Computed values

GaNi2O4 in Fd-3m, cubic by r2SCAN → volume per atom 10 Å³/atom
Bi2CdNa2Rb2 in R-3m, rhombohedral by PBE → volume per atom 44 Å³/atom
Co4Fe13Li3 in I4/mcm, tetragonal by r2SCAN → volume per atom 13 Å³/atom
LaLi3I6 in C2, monoclinic by r2SCAN+rVV10 → volume per atom 34 Å³/atom
Re2O5F in P4/mmm, tetragonal by PBE → volume per atom 14 Å³/atom
vanadium ferrite in C2/m, monoclinic by r2SCAN+U → volume per atom 11 Å³/atom
ReMnRa2O6 in P-6m2, hexagonal by r2SCAN → volume per atom 14 Å³/atom
NiK2As2 in I4_1/amd, tetragonal by PBE → volume per atom 28 Å³/atom; vs observed: NiK2As2 (Cmcm): volume = 26.32 Å³/atom (diffraction)
eta carbide (Fe2C) by PBE → volume per atom 9 Å³/atom
TlCuC2N2 in Immm, orthorhombic by r2SCAN → volume per atom 21 Å³/atom
GaAuBa in P6_3/mmc, hexagonal by r2SCAN → volume per atom 28 Å³/atom
BeNpB4 in Pbam, orthorhombic by r2SCAN → volume per atom 10 Å³/atom